Simulation summary

DFT (PBEsol) predicts that WMoO₆ in Pmm2 (remark: without LO-TO splitting) has a highest optical phonon frequency at Γ of 964 1/cm. SevenNet-l3i5 (machine-learned potential) gives K₂BiNbO₆ in Fm-3m (remark: without LO-TO splitting) a highest optical phonon frequency at Γ of 772 1/cm. DFT (PBE) predicts that a 2D form of RuOCl₂ (-1% in-plane biaxial strain) (remark: without LO-TO splitting) has a highest optical phonon frequency at Γ of 844 1/cm. MACE-MPA-0+D3(BJ) (machine-learned potential) predicts that hexagonal WSi2 in P6222 (-4.5% biaxial strain in the (0001) plane, other dimensions held) (remark: without LO-TO splitting) has a highest optical phonon frequency at Γ of 499 1/cm. Experiment gives WSi2 (I4/mmm) a highest zone-centre phonon of 450 cm⁻¹ (film, Raman scattering). MACE-MPA-0 (machine-learned potential) predicts that CeRu₄P₁₂ in Im-3 (P = 4 GPa) (remark: without LO-TO splitting) has a highest optical phonon frequency at Γ of 426 1/cm. SevenNet-l3i5 (machine-learned potential) gives CdInAlO4 in Imma (remark: without LO-TO splitting) a highest optical phonon frequency at Γ of 635 1/cm. DFT (PBEsol) gives stishovite (silicon dioxide) in P4₂/mnm (-1.2% [110] uniaxial strain) (remark: without LO-TO splitting) a highest optical phonon frequency at Γ of 940 1/cm. Measurements on unstrained SiO2 (rutile (stishovite), P42/mnm) find a highest zone-centre phonon of 967 cm⁻¹ (Raman scattering). SevenNet-0 (machine-learned potential) predicts that In₂GaAlS₆ in P-6m2 (remark: without LO-TO splitting) has a highest optical phonon frequency at Γ of 384 1/cm. DFT (PBEsol) predicts that CaCdC₂O₆ in R-3 (remark: without LO-TO splitting) has a highest optical phonon frequency at Γ of 1409 1/cm. PET-OMat-S (machine-learned potential) predicts that Al₂AsP in R3m (remark: without LO-TO splitting) has a highest optical phonon frequency at Γ of 408 1/cm. DFT-LDA predicts that SnGeO₂ in P4/nmm (biaxially strained by +3% in the (001) plane) (remark: without LO-TO splitting) has a highest optical phonon frequency at Γ of 520 1/cm. PBE+D3(BJ)-ATM predicts that rutile TiO2 in P42/mnm (remark: without LO-TO splitting) has a highest optical phonon frequency at Γ of 790 1/cm. In the lab, it shows a highest zone-centre phonon of 826 cm⁻¹ (rutile, single crystal, B2g mode).